At the PW91+U level, TiSiO4 in Cmmm shows a V/N of 9.5 Å³/atom.

According to PET-OMat-S (machine-learned potential), Sc2InGaS6 in Cm has a V/N of 22.4 Å³/atom.

According to PBEsol, NbWMo in I4mm has a V/N of 16.1 Å³/atom.

At the PBEsol level, Mg5ZnO6 in C2/m shows a V/N of 9.4 Å³/atom.

According to PET-OMAD-S (machine-learned potential), NaInGeS4 in P6_3 (pressure: 8 GPa) has a V/N of 23.2 Å³/atom.

According to r2SCAN+D3(BJ), Sb2Te3 in R-3m has a V/N of 32.7 Å³/atom. Measurements on Sb2Te3 (R-3m) find a volume of 31.24 Å³/atom (diffraction).

At the PBE level, Fe3CoPdCu in Amm2 shows a V/N of 12.4 Å³/atom.

According to PBE, TiSi3C4 in P3m1 has a V/N of 11.2 Å³/atom.

At the AM05 level, Sn2TiTaO6 in P4/mmm shows a V/N of 12.5 Å³/atom.

According to PBE, ordered Cd0.5Zn0.5S0.5Se0.5 in P3m1 has a V/N of 25.1 Å³/atom.

According to GFN1-xTB (tight binding), ordered In0.5Al0.5P in P3m1 has a V/N of 23.8 Å³/atom.

At the rev-vdW-DF2 level, TaMo3S4Se4 in P3m1 (-2% biaxial strain in the (0001) plane) shows a V/N of 18.9 Å³/atom.

At the PBE level, CuGaSiO4 in Cc (+0.5% biaxial strain in the (001) plane) shows a V/N of 11.9 Å³/atom.

According to PET-OMAD-S (machine-learned potential), NbWCN in P3m1 (+1.2% (0001) biaxial strain) has a V/N of 10.8 Å³/atom.

According to PBEsol, CaMgHfGe2 in Cmmm (-2% (001) biaxial strain) has a V/N of 19.8 Å³/atom.

At the r2SCAN level, Al2BP3 in P3m1 shows a V/N of 17.6 Å³/atom.

At the r2SCAN level, breithauptite (NiSb) (-1% (0001) biaxial strain) shows a V/N of 16.9 Å³/atom. In experiments on unstrained NiSb (P63/mmc), the volume is 17.28 Å³/atom (diffraction).

According to r2SCAN, VTaNb2N4 in P-6m2 (P-6m2 order with 18% unlike pairs) has a V/N of 10.3 Å³/atom.

According to PET-MAD-S 1.6+D3(BJ) (machine-learned potential), KGe3P3 in Pmc21 has a V/N of 24.9 Å³/atom.

At the MACE-MPA-0 (machine-learned potential) level, LiTlSn2As4 in I-4 (pressure: 3 GPa) shows a V/N of 26.8 Å³/atom.

At the PBEsol level, In2GaSb2Bi in Imm2 shows a V/N of 33.7 Å³/atom.

According to PBE, Nb2WMoO8 in C2/m (+2.4% biaxial strain in the (100) plane) has a V/N of 11.8 Å³/atom.

At the MACE-MPA-0 (machine-learned potential) level, γ-TiAl in P4/mmm (-2.4% biaxial strain in the (100) plane) shows a V/N of 15.7 Å³/atom.

At the rigid-ion Morse (force field) level, ordered Sn0.5Si0.5O2 in Cmmm (-0.5% (010) biaxial strain) shows a V/N of 10.0 Å³/atom.